Computed values

DFT (PBEsol) run on Mg3AsClI2 (Pm, #6) finished: bulk modulus = 21 GPa
DFT (PBEsol) run on Rb4SnP2 (R-3m, #166) finished: bulk modulus = 12 GPa
DFT (r2SCAN) run on W2Co6Al3Cu (I4mm, #107) finished: bulk modulus = 232 GPa
PET-OMAD-S (machine-learned potential) run on ZrSiN2O (Cc, #9) finished: bulk modulus = 148 GPa
PET-OMAD-S (machine-learned potential) run on SrPb2Te3 (P-3m1, #164) finished: bulk modulus = 38 GPa
GAM run on La2YO3 (P-3m1, #164) finished: bulk modulus = 107 GPa
DFT (PBEsol) run on SrInGeH (P3m1, #156) finished: bulk modulus = 46 GPa
DFT-LDA run on MgPtPd2 (P4/mmm) finished: bulk modulus = 188 GPa
DFT (PBEsol) run on Ta2NbW5 (Pmm2, #25) finished: bulk modulus = 268 GPa
PET-OMAD-S (machine-learned potential) run on HgF2 (mercury difluoride) (Fm-3m, #225) finished: bulk modulus = 105 GPa; vs experiment: bulk modulus 94.4 GPa (powder, high-pressure X-ray diffraction)
PET-OMAD-S (machine-learned potential) run on HfNb5Au2 (P-4m2, #115) finished: bulk modulus = 169 GPa
BEEF-vdW run on BaSnV2O8 (P-3m1, #164) finished: bulk modulus = 63 GPa